Simulation summary

scheelite-type MoCaO4 [I4_1/a, #88]
functional: LAK
electron band mass: 2.57 m_0

Sn4Ir3 [C2/m, #12], uniaxial strain ε = -3.6% along [100]
functional: PBEsol
lattice constant a: 12.03 Å
length of lattice vector b: 4.237 Å
c-axis lattice parameter: 5.575 Å
ρ: 12.75 g/cm^3
average nearest-neighbor distance: 2.650 Å
minimum first-shell distance around Sn: 2.596 Å

ZrBa6O8 [Fm-3m, #225]
functional: WC
Voigt-Reuss-Hill Poisson ratio ν_VRH: 0.273
polycrystalline longitudinal elastic wave velocity v_l: 5.054 km s⁻¹
shear sound speed (polycrystalline): 2.822 km s⁻¹
θ_D from elastic constants: 341.8 K

perovskite-type Rh3CeB
functional: CHGNet 0.3.0 (machine-learned potential)
mean atomic volume: 15.3 Å3/atom
experiment: volume 14.56 Å³/atom (diffraction)

AgCo7 [Fmm2, #42], (001) plane strained biaxially by +3%, remaining dimensions unchanged
functional: PBEsol
remark: doubtful
strain-induced change in total energy: 28.18 meV atom⁻¹

Co2MgO3 [Cmmm, #65]
functional: PBEsol
net magnetic moment μ: 0.56 Bohr magnetons per atom

CuCoTi2 [P4/mmm, #123]
functional: PBEsol+SOC
density of electronic states g(E) within roughly 0.2 eV on either side of the Fermi level: 1.373 states/eV per atom
maximum atom-resolved spin moment: 0.698 μB
maximum absolute site-resolved orbital moment m_orb: 0.033 μB

C12H6N2O2S2 [P2_1/c, #14], under an applied pressure of 6 GPa
functional: HSE06+D3(BJ)
calculated smallest valence-to-conduction band gap at the same k-point: 1.398 eV
directionally averaged hole effective mass (harmonic mean): 1.481 m_0

PdK2 [P6/mmm, #191]
functional: r²SCAN
calculated bandgap energy: 0.00 eV

MgBe2Zn3Te6 [P3m1]
functional: r2SCAN+D3(BJ)
remark: doubtful: it includes the strain energy of another functional's geometry
heat of formation: -0.54 eV atom⁻¹

KTiSe2 [C2/c]
functional: r²SCAN
heat of formation: -1.41 eV atom⁻¹

C4H5BrClN3 [P-1, #2], +4.5% isotropic strain within the (001) plane
functional: HSE06+D3
calculated smallest valence-to-conduction band gap at the same k-point: 3.741 eV
strain-induced change in total energy: 1.081 meV atom⁻¹
average in-plane stress (tensile positive): 0.441 GPa

Ca4Sb2S [I-42d, #122], (001) plane strained biaxially by +1%, remaining dimensions unchanged
functional: PBEsol
strain-induced change in total energy: 1.714 meV atom⁻¹
average in-plane stress (tensile positive): 1.068 GPa

Cu2LuMg [Fm-3m, #225]
functional: PBEsol
c44: 37.98 GPa
Voigt-Reuss-Hill Poisson ratio ν_VRH: 0.331
polycrystalline longitudinal elastic wave velocity v_l: 3.949 km s⁻¹
shear sound speed (polycrystalline): 1.986 km s⁻¹
θ_D from elastic constants: 258.7 K

NiTi2ZrSi4 [Pm, #6], -3.6% isotropic strain within the (001) plane
functional: LDA
density of electronic states g(E) within roughly 0.2 eV on either side of the Fermi level: 0.561 states/eV per atom
strain-induced change in total energy: 19.89 meV atom⁻¹
average in-plane stress (tensile positive): -5.368 GPa

Sn2BaO5 [C2/m, #12]
functional: r²SCAN
mean atomic volume: 14.8 Å3/atom

SnPd5 [C2/m, #12]
functional: r²SCAN
density of electronic states g(E) within roughly 0.2 eV on either side of the Fermi level: 0.543 states/eV per atom

Al2Zn4Y3 [C2/m, #12]
functional: MS0
remark: doubtful: it includes the strain energy of another functional's geometry
heat of formation: -0.49 eV atom⁻¹

CdPb3S4 [Amm2, #38]
functional: r2SCAN+rVV10
lattice constant a: 8.350 Å
length of lattice vector b: 4.003 Å
c-axis lattice parameter: 11.85 Å
ρ: 7.227 g/cm^3
average nearest-neighbor distance: 2.688 Å

PtCo2SiO4 [Fmm2, #42]
functional: OFR2
maximum atom-resolved spin moment: 2.494 μB

Ni5Ti2 [R-3m, #166]
functional: MACE-MPA-0 (machine-learned potential)
remark: without LO-TO splitting
highest optical phonon frequency at Γ: 278 cm⁻¹

Ba2CoO2Cl2 [I4/mmm], on the lattice of Sr2CoO2Cl2
functional: PBEsol+DMFT
long-time d-shell moment in the paramagnet (maximum over sites): 2.848 μB
largest instantaneous d-shell magnetic moment: 2.879 μB

CoB2O4 [C2/c], spins parallel
functional: HSE06
net magnetic moment μ: 0.43 Bohr magnetons per atom

Ag2NiGeSe4 [I-4], spins alternating (110) planes
functional: LDA
density of electronic states g(E) within roughly 0.4 eV on either side of the Fermi level: 0.622 states/eV per atom
maximum atom-resolved spin moment: 0.000 μB